Simulation summary

As measured, CdSnO3 (Pnma) has a band gap of 3.0 eV (powder). DFT-HSE06 gives CdSnO$_3$ (space group P2$_1$/m) a calculated minimum direct band gap of 2.490 eV.
HSE12 gives a RaSr$_2$F$_6$(100) slab (space group I4/mmm) (8.4 Å slab) a calculated minimum direct band gap of 7.623 eV.
HISS predicts that the (001) surface of CaCO3 (space group P-1) (12.5 Å film) has a calculated minimum direct band gap of 7.147 eV.
In the lab, bulk CuGaO2 (Pna21) shows a band gap of 1.47 eV (powder, diffuse reflectance absorption edge). HISS+SOC gives a delafossite CuGaO$_2$(10-10) slab (5.1 Å slab) a calculated minimum direct band gap of 1.349 eV.
DFT-r2SCAN gives the (11-20) surface of KYO2 (space group P63/mmc) (3.4 Å film) a calculated minimum direct band gap of 2.964 eV.
DFT-PBEsol predicts that an In$_4$P$_2$AsSb(11-20) slab (space group P3m1) (10.7 Å slab) has a calculated minimum direct band gap of 0.797 eV.
HSEsol gives a (10-10) slab of MgCd$_3$Zn$_2$S$_6$ (film thickness ca. 12 Å, Miller–Bravais indices {11-20} in the hexagonal parent, Se substitution at the outermost S positions) a calculated minimum direct band gap of 3.078 eV.
DFT-HSE06 predicts that a MgTiN$_2$(11-20) slab (space group R-3m) (13.5 Å slab) has a calculated minimum direct band gap of 1.648 eV.
HISS gives a vacancy-ordered double perovskite Rb$_2$PdBr$_6$(110) slab (space group Fm-3m) (10.9 Å slab) a calculated minimum direct band gap of 2.123 eV.
DFT-HSE06 predicts that a SbGaS$_2$Te(010) slab (space group Cc) (18.6 Å slab) has a calculated minimum direct band gap of 1.669 eV.
DFT-HSE06 gives marrite (AgPbAsS$_3$) a calculated minimum direct band gap of 2.061 eV.
In experiments on bulk ThNF (R-3m), the band gap is 3.0 eV (approximate experimental value). DFT-HSE06 gives a ThNF(10-10) slab (space group R-3m) (3.4 Å slab) a calculated minimum direct band gap of 2.340 eV.
DFT-PBEsol predicts that a Pb$_3$SnS$_3$Se(11-20) slab (space group R3m) (10.4 Å slab) (remark: doubtful: the cell's symmetry or starting geometry may have kept it from a lower structure) has a calculated minimum direct band gap of 0.625 eV.
DFT-HSE06 predicts that a MgZn$_2$S$_2$Se(100) slab (space group Imm2) (3.9 Å slab) has a calculated minimum direct band gap of 3.807 eV.
MS0 predicts that an Ag$_2$InBS$_4$(100) slab (space group I-4) (13.9 Å slab) has a calculated minimum direct band gap of 1.719 eV.
HISS+SOC gives RaAgSF (space group P4/nmm) a calculated minimum direct band gap of 2.667 eV.
DFT-r2SCAN gives a KHS(100) slab (space group Cmcm) (4.6 Å slab) a calculated minimum direct band gap of 3.855 eV.
DFT-HSE06 predicts that an Ag$_5$F$_3$Br$_2$(100) slab (space group C2/m) (10.3 Å slab) has a calculated minimum direct band gap of 1.537 eV.
DFT-r2SCAN gives a KHBr$_2$(100) slab (space group I4/mcm) (3.6 Å slab) a calculated minimum direct band gap of 5.502 eV.
HSE12 predicts that a SrYAuSe$_3$(010) slab (space group P2$_1$/m) (4.1 Å slab) has a calculated minimum direct band gap of 2.528 eV.
HISS gives Fr$_2$PtH$_2$ (space group I4/mmm) a calculated minimum direct band gap of 2.233 eV.
DFT-HSE06 gives an In$_2$Ga$_3$P$_2$Sb$_3$(010) slab (space group Cm) (4.2 Å slab) a calculated minimum direct band gap of 2.205 eV.
DFT-HSE06 predicts that a SrBiBS$_4$(110) slab (space group C2/m) (11.2 Å slab) has a calculated minimum direct band gap of 2.890 eV.
BEEF-vdW gives a Ga$_4$N$_3$P(11-20) slab (space group R3m) (8.3 Å slab) a calculated minimum direct band gap of 0.540 eV.
SCAN gives a Ga$_2$PBi(110) slab (space group I-42d) (8.3 Å slab) a calculated minimum direct band gap of 1.024 eV.
HSE06+D3 predicts that a 2D sheet of SbAsTe$_3$ (space group C2/m) (2-layer stack) has a calculated minimum direct band gap of 0.718 eV.
TASK predicts that BaCaAs2 (space group P-6m2) has a calculated minimum direct band gap of 1.284 eV.
PBEsol+D3(BJ) gives AuAlS$_2$ (space group P4$_2$/m) a calculated minimum direct band gap of 3.540 eV.
DFT-HSE06 gives a CaHOF(100) slab (space group Pmn2$_1$) (7.0 Å slab) a calculated minimum direct band gap of 5.898 eV.
DFT-HSE06 gives TiAuAl (space group F-43m) a calculated minimum direct band gap of 1.249 eV and a directionally averaged hole effective mass (harmonic mean) of 1.478 m_e.
HISS predicts that YHOSe (space group P2$_1$/m) has a calculated minimum direct band gap of 4.189 eV.
HLE17 predicts that SrHgO$_2$ (space group R-3m) has a calculated minimum direct band gap of 3.349 eV.